{"compound": "BaW6Br3Cl11", "space_group": "No. 159", "method": "r²SCAN", "theoretical density [g/cm³]": 5.02, "decomposition energy (negative if stable) [meV per atom]": 20, "E_coh per atom [eV atom⁻¹]": 4.37}
{"compound": "DyCuO3", "space_group": "No. 62", "system": "gap: HSE06, wavelength: 589, thickness: 30", "method": "r²SCAN+U+rVV10 with independent particles and HSE06's gap, at 589 nm", "remark": "4f levels left out", "real part of the refractive index at 589 nm (provided the direct gap exceeds the photon energy)": 3.48, "refractive-index anisotropy Δn at 589 nm (when below the direct energy gap)": 0.335}
{"compound": "LaPd2Cd3", "space_group": "No. 191", "system": "(20-21) face", "method": "GGA-PBEsol", "work function [eV]": 3.69}
{"compound": "V3NiB5", "space_group": "No. 63", "method": "r²SCAN", "theoretical density [g/cm³]": 5.86, "decomposition energy (negative if stable) [meV per atom]": 64, "E_coh per atom [eV atom⁻¹]": 6.21, "electronic DOS g(EF) [per eV per atom]": 0.45}
{"compound": "AgCu3Pd2O6", "space_group": "No. 53", "method": "r²SCAN", "V/N [Å3/atom]": 11.9}
{"compound": "TlAlO2", "space_group": "No. 155", "method": "r²SCAN+rVV10", "V/N [Å3/atom]": 14.6, "experiment": "TlAlO2 (R-3m): volume = 14.90 Å³/atom (diffraction)"}
{"compound": "YTaRu4Sn2", "space_group": "No. 141", "method": "HSE", "calculated Eg (direct) [eV]": 0.52}
{"compound": "Al2Ti2TaNbO12", "space_group": "Cm", "method": "r²SCAN", "G-modulus [GPa]": 113, "elastic modulus (E) [GPa]": 287}
{"compound": "Th3As4", "space_group": "I-43d", "system": "carriers: electrons", "method": "full matrix elements in PBEsol, on HSE06's bands", "full-matrix-element electron mobility [cm² V⁻¹ s⁻¹]": 570}
{"compound": "Cu3Au3Ta2Te8", "space_group": "No. 160", "system": "temperature: 600, bands: hse06, doping: 19", "method": "Boltzmann transport at a constant relaxation time (r²SCAN's bands fitted to HSE06's, with spin-orbit coupling)", "Seebeck coefficient at 600 K and a hole concentration of 10¹⁹ cm⁻³ in the constant relaxation time approximation [μV K⁻¹]": 355, "m*_cond (10¹⁹ holes/cm³, 600 K) [m_0]": 0.52, "hole Fermi-surface complexity factor (carrier density 10¹⁹ cm⁻³, T = 600 K)": 1.9, "power factor S²σ at optimal hole doping at 600 K for a relaxation time of 10 fs [μW/(cm K²)]": 18.2, "p-type PF_max (best axis, 600 K, τ = 10 fs) [μW/(cm K²)]": 20.0, "thermoelectric power factor (PF) anisotropy ratio, best/worst axis, with hole doping optimised for the best axis (T = 600 K)": 1.4}
{"compound": "CuIn5Se8", "space_group": "No. 111", "method": "r²SCAN+rVV10", "bulk modulus B0 [GPa]": 37}
{"compound": "Zn4B6O13", "space_group": "No. 217", "method": "GGA-PBEsol", "E_f [eV atom⁻¹]": -2.19}
{"compound": "Au4Be3", "space_group": "I4/mmm", "method": "r²SCAN", "G-modulus [GPa]": 42, "elastic modulus (E) [GPa]": 115}
{"compound": "CrRh3", "space_group": "P63/mmc", "system": "(10-10) surface", "method": "r²SCAN", "work function [eV]": 4.88}
{"compound": "TaRhGe", "space_group": "F-43m", "system": "(210) surface", "method": "r²SCAN+rVV10", "E_surf [J m-2]": 2.75}
{"compound": "Mg2In4Se3S5", "space_group": "R3m", "method": "r²SCAN+rVV10", "magnetization M [μ_B/atom]": 0.00}
{"compound": "rubidium bismuth double molybdate", "space_group": "No. 14", "method": "r²SCAN", "theoretical density [g/cm³]": 5.48, "decomposition energy (negative if stable) [meV per atom]": -20, "E_coh per atom [eV atom⁻¹]": 5.14}
{"compound": "BiO2", "space_group": "C2/c", "method": "HSE", "calculated band gap [eV]": 2.35, "experiment": "optical gap = 2.0 eV (monoclinic, powder, UV-Vis diffuse reflectance)"}
{"compound": "SrBe15O16", "space_group": "No. 143", "method": "r²SCAN", "E_f [eV atom⁻¹]": -2.91}
{"compound": "Zn2BeSe3", "space_group": "Imm2", "system": "temperature: 300", "method": "Boltzmann equation in r²SCAN+rVV10", "direction-averaged lattice thermal conductivity κL at room temperature from dispersion-corrected r2SCAN [W m⁻¹ K⁻¹]": 17.1, "smallest principal value of the lattice thermal conductivity tensor at room temperature from the Boltzmann transport equation with r²SCAN [W m⁻¹ K⁻¹]": 15.97, "max/min LTC anisotropy at room temperature (DFT-r2SCAN + BTE)": 1.17, "r2SCAN BTE mode-averaged phonon linewidth normalized by frequency at room temperature [%]": 0.67, "Wigner coherence term as a fraction of the total lattice thermal conductivity at room temperature (r2SCAN, Boltzmann transport) [%]": 0.48}
{"compound": "Pt4Ge3Bi2Te3", "space_group": "No. 146", "method": "r²SCAN+rVV10", "theoretical density [g/cm³]": 11.40, "E_coh per atom [eV atom⁻¹]": 4.49, "electronic DOS g(EF) [per eV per atom]": 0.063}
{"compound": "La2AsBr2", "space_group": "R-3m", "method": "vdW-DF3-opt2", "V/N [Å3/atom]": 31.9}
{"compound": "Zn3In", "space_group": "No. 194", "method": "r²SCAN+rVV10", "transport spin polarization (negative if minority spins dominate) [%]": 0.00, "Fermi velocity (RMS average) [10⁵ m/s]": 13.86, "smallest unscreened plasma frequency for any polarisation direction [eV]": 9.42, "resistivity–mean free path product [10⁻¹⁶ Ω m²]": 7.7, "best-axis ρλ product [10⁻¹⁶ Ω m²]": 7.3, "resistivity × electron MFP, worst axis [10⁻¹⁶ Ω m²]": 7.9}
{"compound": "NaLaSn", "space_group": "No. 216", "method": "r²SCAN", "bulk modulus B0 [GPa]": 34}